Ti4CoCu8Al3 in P4/mmm, +0.8% biaxial strain in the (001) plane / r²SCAN (remark: doubtful) / volume 13.4 Å³ per atom
K₂O, atomically thin sheet, in the unit cell of Tl₂O / GGA-PBEsol (remark: without LO-TO splitting) / top optical phonon 426 cm⁻¹
pyrite-type GeN₂ in Pa3̄, +1% equibiaxial strain in (001) / GGA-PBEsol / mean electron mass 0.50 electron masses
HfSi in Fm3̄m / RPA@r2SCAN / energy relative to the Pnma structure 282.2 meV/atom
ZrGe5P8 in I-4 / GGA-PBEsol / theoretical band gap 0.00 eV
C₂Si₇Sn in Cm / PET-OMat-S (machine-learned potential) / energy of formation 0.24 eV per atom
NiMgAs in F-43m / AM05 / density of states within about 0.2 eV of the Fermi level 0.527 states/eV per atom / mean Fermi velocity 5.779 10⁵ m/s
Al₈W in I4/mmm, under biaxial strain of +2% in the (001) plane, other dimensions fixed / r²SCAN / mean distance to the nearest neighbour 2.748 Å / shortest distance from W to its first shell of neighbours 2.740 Å / longest distance from W to its first shell of neighbours 2.879 Å
AlCsTe₂ in Ama2 / PET-OMAD-S (machine-learned potential) / energy of formation -0.78 eV per atom
Co3PtCu4 in P2/m, -1.6% biaxial strain in the (001) plane / r²SCAN / volume 11.9 Å³ per atom
Br₆Ge₂Sn in C2/m / HSE (remark: doubtful: it includes the strain energy of another functional's geometry) / energy of formation -0.67 eV per atom
MgVF6 in C2/m, +2% biaxial strain in the (100) plane / r²SCAN / largest spin moment on one atom 0.836 μB / energy relative to the unstrained cell 2.992 meV/atom / mean in-plane stress, positive in tension 1.748 GPa
CaLaSe2 in P4/mmm / LDA (remark: without LO-TO splitting) / top optical phonon 202 cm⁻¹
NiRuSi₃V in R3m / GGA-PBEsol / theoretical band gap 0.00 eV
GaMnSSb in R3m / LDA (remark: not the ground state) / net moment 1.23 μB per atom
In₄NiPd₅ in C2/m, in the unit cell of NiAu₅In₄ / r2SCAN+rVV10 (remark: doubtful) / density of states within about 0.2 eV of the Fermi level 0.425 states/eV per atom
CdHg3Te4 in I-42m, +2% biaxial strain in the (100) plane, other dimensions held / GGA-PBEsol / energy relative to the unstrained cell 7.203 meV/atom / mean in-plane stress, positive in tension 1.607 GPa
CCuN in P6mm, in the unit cell of AuCN / r2SCAN+D3(BJ) / hole mass (harmonic mean over directions) 2.444 m_e / median energy of the optical transitions 4.846 eV
langasite-type Ga₅La₃O₁₄Sn, -2% equibiaxial strain in (0001) / HSE / theoretical band gap 5.29 eV [measured: unstrained Ga5La3O14Sn (langasite family, P321): band gap = 4.6 eV]
CsH in Pm3̄m / LDA (remark: without LO-TO splitting) / top optical phonon 419 cm⁻¹
rutile WO2 in P42/mnm / GGA-PBEsol / volume 10.9 Å³ per atom [measured: WO2 (P21/c): volume = 11.09 Å³/atom (diffraction)]
AgNi₄Pt₃ in P2/m / EAM (force field) / volume 12.8 Å³ per atom
GeMg₂Pb₃S₈Sn₂ in C2/m / PET-MAD-S 1.6 (machine-learned potential) / lowest optical phonon at the zone centre (negative if imaginary) -101.6 cm⁻¹
In₂Rh in I4/mcm / OFR2 / density of states within about 0.4 eV of the Fermi level 0.504 states/eV per atom
C₄MoNb₂Ta in P1̄, P1̄ ordered phase / GGA-PBEsol (remark: doubtful: the cells may differ in a second way, such as a distortion that only some of them made, so their differences needn't come from the stated change) / density of states within about 0.4 eV of the Fermi level 0.321 states/eV per atom / energy relative to the C2/m order -4.107 meV/atom
La₂Pt₃RhSn₄ in P4̄m2 / r²SCAN / lattice constant a 4.573 Å / lattice constant c 10.77 Å / density 10.62 g/cm³ / mean distance to the nearest neighbour 2.815 Å / shortest distance from Rh to its first shell of neighbours 2.654 Å / longest distance from Rh to its first shell of neighbours 2.654 Å
CSi5 in C222, +4.5% biaxial strain in the (010) plane / MS2 / theoretical smallest direct gap 0.219 eV
Au₈Cu₂Mn in C2/m, -0.75% equibiaxial strain in (100) / HSE / net moment 0.41 μB per atom
Hf3Si5Ge in C2 / GGA-PBEsol / energy of formation -0.58 eV per atom
In4Sb3Se in Pmm2, on the lattice of Sc4Sb3Se / r²SCAN / mean distance to the nearest neighbour 2.899 Å / mean distance from the In site to its 6 nearest neighbours 2.919 Å
CoIr₂Nb in Ama2 / LDA / density of states within about 0.2 eV of the Fermi level 0.614 states/eV per atom
Al₃Cu₂ in P3̄m1, +1.6% equibiaxial strain in (101̄0) / r2SCAN+D3(BJ) / density of states within about 0.2 eV of the Fermi level 0.232 states/eV per atom